Simulation summary

WC gives sodium arsenide (Na₃As) (Pm3̄m, cubic) (remark: doubtful: the gap is so narrow that the bands may be inverted) a hole effective mass mh* harmonically averaged over directions of 1.275 m_0.
PET-OMAD-S (machine-learned potential) gives Cu₂SiTe₃ (Imm2, orthorhombic) a cell volume per atom of 26 Å^3/atom.
PBEsol gives MgCdSi₂As₄ (I4̄, tetragonal) (-2.4% [110] uniaxial strain) an energy difference ΔE with respect to the unstrained lattice of 3.287 meV atom⁻¹ and an axial stress under uniaxial loading (tensile positive) of -1.885 GPa.
PET-OMat-S (machine-learned potential) predicts that zinc iron antimonide (ZnFeSb) (P4/nmm, tetragonal) has an E_f of 0.0 eV per atom.
PBEsol+D3(BJ) gives CsRb₂TeF (P4/mmm, tetragonal) a cell volume per atom of 33 Å^3/atom.
LDA gives InB₄Sb₅ (Imm2, orthorhombic) an E_f of 0.4 eV per atom.
r2SCAN gives calcium orthostannate (Ca₂SnO₄) (Pbam, orthorhombic) (-3% (001) biaxial strain) a computed band-gap energy of 3.5 eV. In the lab, unstrained Ca2SnO4 (Pbam) shows a band gap of 5.05 eV.
r²SCAN+SOC gives intermetallic HfZrZnAg (P4mm, tetragonal) an E_f of -0.1 eV per atom.
HSE06 predicts that Ga₆P₂As₃Sb (P3m1, trigonal) (at the lattice parameters of Al₆P₂As₃Sb) has a computed min. direct gap of 0.313 eV.
rVV10 predicts that SbAs₃S₂Se₄ (Cm, monoclinic) has a modulus of rigidity (Hill average) of 19.87 GPa, a VRH Young's modulus of 48.58 GPa, a maximum phonon frequency at Γ (simulation cell) of 241.2 cm-1 and a Poisson's ratio (Voigt–Reuss–Hill average) of 0.222.
HSEsol predicts that ordered PtSe₁.₂Te₀.₈ (P3m1, trigonal) has a density of states within about 0.4 eV of the Fermi energy of 0.256 states/eV per atom.
LDA gives potassium lithium oxide (KLiO) (I4/mmm, tetragonal) (remark: doubtful: it includes the strain energy of another functional's geometry) an E_f of -1.6 eV per atom.
vdW-DF2 gives intermetallic BaZnCd₃ (I4mm, tetragonal) a density of states within about 0.2 eV of the Fermi energy of 0.654 states/eV per atom.
LDA predicts that palladium zinc selenide (Pd₅ZnSe) (P4/mmm, tetragonal) has a density of states within about 0.2 eV of the Fermi energy of 0.275 states/eV per atom.
SG4 gives Cu₃AgGe₂S₄Te₂ (P1, triclinic) an E_f of -0.2 eV per atom.
HSE06 gives indium gallium aluminum telluride (In₂GaAlTe₄) (C2, monoclinic) a computed min. direct gap of 1.395 eV.
SOGGA gives Cu₂HgSiSTe₂Se (Cm, monoclinic) (shear strain of +3.6% between the [001] and [010] directions) a computed band-gap energy of 0.0 eV.
PET-OMAD-S (machine-learned potential) gives barium copper sulfide (BaCu₂S₂) (I4₁/amd, tetragonal) (-3% (001) biaxial strain) an energy difference ΔE with respect to the unstrained lattice of 10.18 meV atom⁻¹ and an avg. in-plane stress (+ = tension) of -2.466 GPa.
HSE06 gives niobium titanium indium boride (NbTi₂InB) (P4/mmm, tetragonal) (at the lattice parameters of HfTi₂InB) a computed band-gap energy of 0.0 eV.
PBEsol0 gives K₃GeSe₃ (C2/m, monoclinic) a computed band-gap energy of 3.4 eV.
LDA predicts that CdGa2S4 (P-42m) has a me* of 0.21 m_0. When CdGa2S4 (I-4) is measured, the electron mass is 0.19 m_e (single crystal, in the basal plane, 10 K, analysis of measured exciton spectra).
optB88-vdW gives Sc2InN3 (I4/mmm) (at 20 GPa) a computed min. direct gap of 0.501 eV.
PET-OMat-S (machine-learned potential) gives Co2Ir (P-6m2) (on the lattice of Ru2Ir) (remark: without LO-TO splitting) a highest phonon wavenumber at q = 0 (without LO–TO splitting) of 192 cm-1.
r2SCAN gives intermetallic WRh₂Al (P4/mmm, tetragonal) an E_f of -0.6 eV per atom.
HSE06 gives Y4C2SbP (P-6m2) a lowest optical phonon frequency at Γ (imaginary shown as negative) of 64.90 cm-1.
r2SCAN predicts that intermetallic CoCu₂In₂ (P3m1, trigonal) (remark: doubtful) has an E_f of 0.1 eV per atom.
SevenNet-0 (machine-learned potential) gives sodium lithium strontium oxide (NaLi₃Sr₂O₄) (Cm, monoclinic) an E_f of -2.1 eV per atom.
r²SCAN+rVV10+SOC predicts that GaB₄As₂P₂Sb (P1, triclinic) has a ΔE_mix vs. I4̄ GaB₄P₄Sb and I4̄ GaB₄As₄Sb of 2.422 meV atom⁻¹.
PBEsol predicts that Co4N (Pm-3m) (+3% biaxial strain in the (111) plane, other dimensions held) has a magnetization M of 1.3 Bohr magnetons per atom.
PBEsol predicts that intermetallic MgTaRh₂ (Fm3̄m, cubic) (remark: without LO-TO splitting) has a highest phonon wavenumber at q = 0 (without LO–TO splitting) of 317 cm-1.
optPBE-vdW predicts that YPdGa6 (P4/mmm) has a computed band-gap energy of 0.0 eV.
PET-OMat-S (machine-learned potential) predicts that intermetallic Co₂NiAl₂ (R3m, rhombohedral) has a modulus of rigidity (Hill average) of 63.99 GPa, a VRH Young's modulus of 169.1 GPa, an elastic constant C11 of 289.6 GPa, an elastic constant C12 of 105.0 GPa, an elastic constant C13 of 81.78 GPa and an elastic constant C33 of 302.3 GPa.